Simulation summary

1. rutile VO2: PBE atomic volume 10.0 A^3/atom; vs experiment: volume 9.77 Å³/atom (diffraction)
2. LuTlPI, point defect S(I) in a sheet, 25% S doping: WC (remark: doubtful) net spin magnetization integrated over the cell 0.000 Bohr magnetons, largest atomic spin magnetic moment 0.000 Bohr magnetons
3. D022 VNi3 [I4/mmm], neutral point defect Ni(V), Ni-rich environment, 36 atoms per supercell: PET-OMat-S (machine-learned potential) formation enthalpy 0.02 eV
4. Sc2BC2(110) [I4/mmm], film 4.7 angstroms in thickness: LDA density of states N(E) averaged over approximately EF ± 0.2 eV 0.496 states/eV per atom
5. Ni6CuIn5 [Pmm2]: rSCAN density of states N(E) averaged over approximately EF ± 0.4 eV 0.485 states/eV per atom
6. MnBi2Se2Te2 [R-3m], sheet, 1 layer: LDA electron affinity (EA) 4.62 eV
7. TaSi2 [I4/mmm]: PBE density of states N(E) averaged over approximately EF ± 0.2 eV 0.274 states/eV per atom, Fermi-surface average of vF 7.662 10⁵ m/s
8. PtPdZn2(110) [Pmmm], film 6.6 angstroms in thickness: PBEsol vacuum work function 4.97 eV
9. YAlO3(11-20) [R-3c], film 10.6 angstroms in thickness: PBE electron affinity (EA) 2.46 eV
10. 3R-MoS2 [R3m], sheet, 1 layer: LDA (remark: doubtful) mh* (harmonic average over directions) 2.963 m0
11. Si2Ge2H, two-dimensional structure, Cl substituted for the outermost H atoms: r2SCAN ionization energy 6.14 eV
12. VPtNi(010) [Imm2], film 3.7 angstroms in thickness: SevenNet-0 (machine-learned potential) surface formation energy 2.32 J/m²
13. Sn3PbS2Se2, two-dimensional structure: PBEsol (remark: doubtful) electron affinity (EA) 3.42 eV
14. BaNbMnAs2(100) [I-4m2], film 6.0 angstroms in thickness: PBE density of states N(E) averaged over approximately EF ± 0.2 eV 0.811 states/eV per atom, spin polarisation of the electronic states near the Fermi level 3.36 %, largest atomic spin magnetic moment 3.818 Bohr magnetons
15. ordered W0.5Mo0.5Ge0.5Si1.5(010) [Amm2], film 4.6 angstroms in thickness: WC (remark: doubtful: it includes the strain energy of another functional's geometry) surface formation energy 2.21 J/m²
16. SnGeSi [C2/m]: PBE (remark: doubtful: it includes the strain energy of another functional's geometry) E_form 0.10 eV per atom
17. ZrTiSi2 [Pmn21], (100) surface, 5.6 Å film: PBE density of states N(E) averaged over approximately EF ± 0.2 eV 0.544 states/eV per atom
18. PtNiGe2(010) [P2_1/m], film 7.2 angstroms in thickness: PBEsol mean nearest-neighbour distance 2.366 Å, film thickness measured between the outermost atomic centers 5.530 Å, min. internuclear distance 2.304 Å
19. CSi3 [P2/m]: optB88-vdW density of states N(E) averaged over approximately EF ± 0.4 eV 0.103 states/eV per atom
20. Al2InGa3P6 [Cm]: r²SCAN+D3(BJ) (remark: doubtful: it includes the strain energy of another functional's geometry) E_form -0.35 eV per atom
21. GeSc2Se2Te2 [R3m], neutral point defect Va(Sc) (next to 3 Se and 3 Te), 28-atom simulation cell, with respect to the elemental phases: PET-MAD-S 1.6 (machine-learned potential) (remark: doubtful: it includes the strain energy of another functional's geometry) formation enthalpy 3.64 eV
22. ordered Ga0.5Al0.5N(100) [Pmn2_1], film 6.3 angstroms in thickness: HSE06@PBE theoretical band gap 3.44 eV
23. Ir2Pd [I4/mmm], point defect Ag(Ir), 1/18 substitution: PW91 (remark: doubtful: it includes the strain energy of another functional's geometry) substitution energy E_sub 1.12 eV
24. ordered Mg0.75Zn0.25O [Pm-3m]: rigid-ion Morse (force field) mixing enthalpy with respect to Fm-3m ZnO and Fm-3m MgO 2.529 meV per atom